* SnGe in #186: PET-OMAD-S (machine-learned potential) average volume per atom 28 A^3/atom
* rhombohedral BiAlO3 in R3c: DFT-r2SCAN average volume per atom 11 A^3/atom
* ZrGeTe₄ in #36: PET-OMat-S+D3(BJ) (machine-learned potential) average volume per atom 28 A^3/atom [experiment: volume = 29.04 Å³/atom (150 K, diffraction)]
* TiS in P63/mmc: DFT-PBE average volume per atom 15 A^3/atom [experiment: volume = 15.18 Å³/atom (diffraction)]
* Sr₄Hf₂ZrNbO₁₂ in #139: MACE-MPA-0 (machine-learned potential) average volume per atom 14 A^3/atom
* Cu₅Al in #10: DFT-PBE average volume per atom 12 A^3/atom
* monoclinic Ga₂O₃: CHGNet 0.3.0 (machine-learned potential) average volume per atom 11 A^3/atom [experiment: volume = 10.44 Å³/atom (273 K, diffraction)]
* Hf₅CP₄ in #87: PET-OMat-S (machine-learned potential) average volume per atom 17 A^3/atom
* otavite (CdCO₃) in #167: MACE-MPA-0 (machine-learned potential) average volume per atom 12 A^3/atom [experiment: volume = 11.39 Å³/atom (diffraction)]
* ZrHfGeSiO₈ in #47: SevenNet-0 (machine-learned potential) average volume per atom 11 A^3/atom
* alpha′-Ag₃In in #221: DFT-PBE average volume per atom 19 A^3/atom [experiment: volume = 17.79 Å³/atom (diffraction)]
* RuPt in #31: DFT-PBEsol average volume per atom 14 A^3/atom
* In₃Ga₃AsSb₅ in #8: PBE+D3 average volume per atom 32 A^3/atom
* Y₄Ni₃PtSb₄ in #215: SevenNet-l3i5 (machine-learned potential) average volume per atom 22 A^3/atom
* WSSe in R3m: DFT (LDA) average volume per atom 18 A^3/atom
* SnSeS in Imma: DFT-r2SCAN average volume per atom 25 A^3/atom